| Compound | Space group | Case | expt. | Method | Result |
|---|---|---|---|---|---|
| C11b NbSi2 | I4/mmm, No. 139 | -0.5% isotropic strain within the (001) plane | unstrained NbSi2 (P6222): volume 14.60 Å³/atom (diffraction) | DFT-PBE | cell volume per atom 14.7 Å³/atom |
| PdRuGe2 | Pmn21, No. 31 | -0.75% isotropic strain within the (100) plane | - | RPBE | energy relative to the unstrained structure 1.547 meV/atom; average of the two in-plane principal stresses (tension taken as positive) -2.019 GPa |
| Y3TiO6 | P-62m | +2.25% biaxial strain in the (0001) plane, other dimensions held | - | DFT (LDA) | magnetic moment 0.07 Bohr magnetons per atom |
| WPtSe4 | P2/m, No. 10 | - | - | rev-vdW-DF2 | heat of formation -0.20 eV atom⁻¹ |